First-principles data

formula & symmetry & theory & result & expt. \\
\hline
tetragonal scheelite BiVO4 & I41/a & r²SCAN+rVV10 & net moment 0.00 μB/atom & - \\
LiY$_2$CuTe$_4$ & #160 & r2SCAN & density 5.50 g/cm³; energy above competing phases 21 meV/atom; cohesive energy 4.14 eV/atom & - \\
LiVO$_2$F$_2$ & #109 & r²SCAN+rVV10 & net moment 0.00 μB/atom & - \\
Ca$_2$ZnWO$_6$ & #146 & HSE06 & energy of formation -2.49 eV/atom & - \\
MnRhSb & #216 & r²SCAN+rVV10 & volume 18.7 Å³/atom & volume = 19.34 Å³/atom (diffraction) \\
Hf$_3$Rh$_4$Sn$_4$ & #215 & r2SCAN & energy of formation -0.52 eV/atom & - \\
Li$_3$TcO$_4$ & #121 & r2SCAN & volume 11.1 Å³/atom & - \\
Sr2MnGaO5 & P4/nmm & r²SCAN+U & net moment 0.00 μB/atom & - \\